DFT results

| Formula | Space group | Method | E_f [eV per atom] | observed |
|---|---|---|---|---|
| ScVC2 | R-3m, rhombohedral | r2SCAN | -0.57 | - |
| KCuTiTe3 | Cmcm, orthorhombic | r2SCAN+rVV10 | -0.79 | - |
| NaPdSi | P4/nmm, tetragonal | r2SCAN | -0.39 | - |
| RuB2 | Pmmn, orthorhombic | r2SCAN | -0.31 | - |
| ThZnGe | P63/mmc | r2SCAN | -0.69 | - |
| K3InSbAs | Pmc21 | r2SCAN | -0.57 | - |
| Nb2BCl2 | P-3m1, trigonal | r2SCAN+rVV10 | -1.26 | - |
| wurtzite MgSe | P63mc | r2SCAN+rVV10 | -1.45 | MgSe (NaCl type (B1), Fm-3m): formation enthalpy -272 kJ/mol (298 K) |
| BaAc2BeO5 | I4/mcm, tetragonal | PBEsol | -3.08 | - |
| Pb2OIF | Cmme, orthorhombic | r2SCAN | -1.58 | - |
| AuAlGeSe4 | C2, monoclinic | r2SCAN | -0.49 | - |
| 2H-MoTe2 | P63/mmc | r2SCAN+rVV10 | -0.31 | MoTe2 (P21/m): formation enthalpy -84 kJ/mol (powder, 298.15 K, quoted from O'Hare and Hope) |